Computed values

Q: What does SevenNet-l3i5 (machine-learned potential) give for ZnTe (space group F-43m)?
A: The mean atomic volume is 29.6 Å³ per atom.
In the lab, ZnTe (F-43m) shows a volume of 28.22 Å³/atom (diffraction).

Q: What does PBEsol give for substitutional Sn on the Ga site in ordered ScGa₀.₅Al₀.₅O₃ (space group R3) (1 in 4)?
A: The substitution energy is 2.57 eV.

Q: What does r2SCAN give for Al₅GaN₆ (space group C2/m) (remark: doubtful: it includes the strain energy of another functional's geometry)?
A: The formation energy is -1.29 eV per atom.

Task: estimate the LDA result for a two-dimensional (2D) nanosheet of GaS₃Sc (space group P3m1) (1 layer) (remark: doubtful).
Answer: conduction band minimum below the vacuum level 6.17 eV

Q: What does r2SCAN give for a neutral Rh antisite on the Zn site in zinc rhodate spinel (56-atom cell)?
A: The calculated widest DOS gap near the Fermi level EF is 0.932 eV and the calculated E_LUMO − E_HOMO is 0.932 eV.
When undoped ZnRh2O4 (normal spinel, Fd-3m) is measured, the band gap is 2.1 eV (approximate; ligand-field gap).

Q: What does PBEsol give for the (112̄0) surface of BiNaSe₂ (space group R3m) (4.9 Å film)?
A: The E_vac − E_VBM is 5.40 eV.

Task: estimate the PBE result for the (11-20) surface of SrAs2O6 (space group P-31m) (4.9 Å film) (remark: doubtful: it includes the strain energy of another functional's geometry).
Answer: surface formation energy 0.63 J m-2

Q: What does PBEsol give for the (112̄0) surface of Ge₃Si₂Sn (space group P3m1) (6.1 Å film, hydrogen-capped)?
A: The conduction band minimum below the vacuum level is 3.28 eV.

Task: estimate the PBE result for η2-AlCu (space group C2/m).
Answer: electronic DOS in a window of about ±0.4 eV centered on the Fermi energy 0.222 states/eV per atom

Q: What does PBE give for the (010) surface of CoNiGeSi (space group Pmn21) (5.3 Å film)?
A: The electronic DOS in a window of about ±0.2 eV centered on the Fermi energy is 1.059 states/eV per atom.

Task: estimate the r2SCAN result for a (010)-oriented slab of elemental gallium (about 12 Å thick, with Hg for the outermost Ga).
Answer: workfunction 4.48 eV

Q: What does PBE give for substitutional Sb on the Cd site (site 5 of 5) in ordered Cd₀.₆₂₅Hg₀.₁₂₅Zn₀.₂₅Se (space group P3m1) (20% Sb)?
A: The calculated E_LUMO − E_HOMO is 0.000 eV.

Task: estimate the PBE result for Pt2S2SeTe (space group Cm) (remark: doubtful: it includes the strain energy of another functional's geometry).
Answer: formation energy -0.22 eV per atom

Q: What does revTPSS give for a (112̄0)-oriented slab of yttrium monoaluminate (about 11 Å thick (on the ordered crystal's own axes))?
A: The E_vac − E_VBM is 6.46 eV.

Q: What does PET-OMat-S (machine-learned potential) give for Ge₄Pd₃PtZr₄ (space group Pm)?
A: The mean atomic volume is 17.4 Å³ per atom.

Q: What does PBE give for the (110) surface of zinc-blende GaN (space group F-43m) (8.0 Å film)?
A: The calculated energy gap is 1.41 eV.
In the lab, bulk GaN (zincblende, F-43m) shows a band gap of 3.3 eV (0 K).

Q: What does revPBE give for a two-dimensional (2D) nanosheet of BrCY?
A: The workfunction is 4.56 eV.

Q: What does PBE give for BiRuY (space group F4̄3m)?
A: The formation energy is -0.28 eV per atom.

Q: What does PBEsol give for the (010) surface of rammelsbergite (nickel diarsenide) (space group Pnnm) (11.5 Å film)?
A: The workfunction is 4.87 eV.

Q: What does PBEsol give for a neutral H interstitial in MgZnO2 (space group R-3m) (28-atom cell)?
A: The maximum atomic displacement in the host lattice is 0.223 Å.

Task: estimate the RPBE result for the (001) surface of ordered ScTa₀.₅Nb₀.₅O₄ (space group Immm) (6.8 Å film).
Answer: conduction band minimum below the vacuum level 3.73 eV

Task: estimate the r2SCAN result for Al₂BIn₂P₅ (space group Cm).
Answer: formation energy -0.38 eV per atom

Task: estimate the PBEsol result for substitutional In on the Cd site in CdPbSSe (space group R3m) (1 in 7).
Answer: substitution energy 0.27 eV

Q: What does HSE06@PBE give for the (100) surface of β-Ga2O3 (space group C2/m) (11.9 Å film)?
A: The E_vac − E_VBM is 8.39 eV.

Q: What does WC give for Ag₂InSn (space group P4/mmm)?
A: The electronic DOS in a window of about ±0.4 eV centered on the Fermi energy is 0.345 states/eV per atom.

Task: estimate the PBEsol result for the (110) surface of NaTlGeF6 (space group F-43m) (11.7 Å film).
Answer: conduction band minimum below the vacuum level 2.37 eV

Q: What does PBEsol give for Co₆Ir (space group R3̄)?
A: The length of lattice vector a is 6.596 Å, the unit-cell edge length c is 6.101 Å, the mass density is 11.83 g cm⁻³, the mean NN distance is 2.453 Å and the shortest interatomic distance is 2.444 Å.

Task: estimate the HSE06@PBE result for GeO₆Si₂ (space group C222).
Answer: calculated energy gap 6.57 eV

Task: estimate the r2SCAN result for AlO₆Y₃ (space group Cmc2₁) (remark: doubtful).
Answer: mh* (harmonic average over directions) 1.738 m_e

Task: estimate the PBEsol result for substitutional B on the N site (next to 3 Mo and 3 Nb) in MoN₃Nb₂ (space group P6̄m2) (1 in 12).
Answer: electronic DOS in a window of about ±0.4 eV centered on the Fermi energy 0.191 states/eV per atom

Q: What does RPBE give for the (010) surface of ZrGa2-type Al₂Ti (12.1 Å film)?
A: The workfunction is 3.88 eV.

Q: What does optB88-vdW give for ordered Ga₀.₂₅Al₀.₇₅Sb₀.₅As₀.₅ (space group Amm2) (remark: doubtful)?
A: The conduction-band effective mass is 0.07 m_e.